First-principles data

Crystal; Space group; System; Functional; Remark; Result; experimental value
TiRuC; No. 31; -; PBEsol+DMFT; -; "largest lasting moment of a d shell in the paramagnet 0.074 μB; largest instantaneous moment of a d shell 1.558 μB; mass enhancement of the quasiparticles 1.129"; -
NbIrSn; F-43m; -0.8% biaxial strain in the (001) plane; PBEsol on HSE06 bands with spin–orbit coupling; -; "hole mobility at 300 K (mean over directions) 85.48 cm²/(V s); hole mobility at 300 K (in the strained plane, on average) 80.99 cm²/(V s); hole mobility at 300 K (normal to the strained plane) 94.45 cm²/(V s)"; -
MgIr2ZnGa2; No. 164; -; DFT-HSE06; -; lowest optical phonon at the zone centre (negative if imaginary) 66.58 cm⁻¹; -
spinel MgV2O4; -; +3% equibiaxial strain in (001); PBEsol+SOC; not the ground state; "density of states within about 0.4 eV of the Fermi level 0.594 states/eV per atom; largest spin moment on one atom 1.781 μB; largest orbital moment on one atom, in size 0.042 μB"; MgV2O4 (Fd-3m): ordered moment 0.47 μB (for V, the component along c, at a low temperature, by neutron diffraction, on a single crystal)
Na2BaSrSb2; No. 115; -; DFT-PBEsol; -; volume 38 Å³/atom; -
chalcopyrite AgAlS2; No. 122; -; DFT-PBEsol; -; formation energy -0.8 eV/atom; -
VPd5; No. 65; -; DFT-r2SCAN; -; net magnetic moment 0.2 μB/atom; -
In4GaSb5; Imm2; -; DFT-HSE06; -; theoretical smallest direct gap 0.285 eV; Ga0.2In0.8Sb (alloy, F-43m): band gap 0.23 eV (polycrystal, 300 K, electrical and optical)
HfRhNiZn; No. 119; -; DFT-HSE06; -; "density of states within about 0.2 eV of the Fermi level 0.268 states/eV per atom; mean Fermi velocity 7.326 10⁵ m/s; shear modulus (Hill average) 65.98 GPa; Young's modulus (Hill average) 176.0 GPa; elastic constant C11 219.4 GPa; elastic constant C12 147.0 GPa"; -
Zr2PtPdGe2; No. 187; -; PET-OMAD-S (machine-learned potential); -; volume 17 Å³/atom; -
CuTaAl6; P4/mmm; -; MS-PBEl; -; formation energy -0.1 eV/atom; -
W4S3Se5; No. 156; -; GFN1-xTB (tight binding); doubtful: it relaxed to a cell whose proportions differ from the given one's by over 8%; theoretical smallest direct gap 0.721 eV; -
Mg4Zn3HgAs4; No. 1; -; MACE-MPA-0 (machine-learned potential); "doubtful: it relaxed to a cell whose proportions differ from the given one's by over 8%; without LO-TO splitting"; highest zone-center phonon frequency 235 cm-1; -
HfSeTe; No. 186; -; BEEF-vdW; -; density of states within about 0.2 eV of the Fermi level 0.191 states/eV per atom; -
LaYGaGe; No. 38; -; DFT-HSE06; without LO-TO splitting; highest zone-center phonon frequency 197 cm-1; -
Co4AlIn2Ge; No. 47; -; optB86b-vdW; -; net magnetic moment 0.2 μB/atom; -
SrRhZn; No. 74; -; PET-OMat-S (machine-learned potential); -; bulk modulus 66 GPa; -
PdCuSb2; No. 164; in the unit cell of PdAuSb2; DFT-PBEsol; -; "resistivity from phonons at 300 K (in the basal plane) 15.64 μΩ cm; resistivity from phonons at 300 K (along c) 25.39 μΩ cm; electron-phonon coupling constant λ 0.543; electrons' mean free path at 300 K 6.978 nm"; -
TaW2CN2; No. 8; -; DFT-PBEsol; -; formation energy -0.7 eV/atom; -
KInS; No. 11; +2% equibiaxial strain in (001); HISS+SOC; -; theoretical band gap 1.6 eV; -
open-framework Si (Si24); -; -1% equibiaxial strain in (010); GFN1-xTB (tight binding); -; "energy relative to the unstrained cell 2.045 meV/atom; mean in-plane stress, positive in tension -1.406 GPa"; -
Na2SrBiF; No. 123; -; DFT-r2SCAN; doubtful: two programs disagree under PBEsol; hole mass (harmonic mean over directions) 0.264 m_e; -
Cd3HgSe4; R3m; -; DFT-HSE06; -; theoretical smallest direct gap 0.874 eV; -
Ti3NbC3N; No. 38; -; DFT-r2SCAN; -; "lattice constant a 3.076 Å; lattice constant b 6.153 Å; lattice constant c 8.685 Å; density 5.790 g/cm³; mean distance to the nearest neighbour 2.159 Å"; -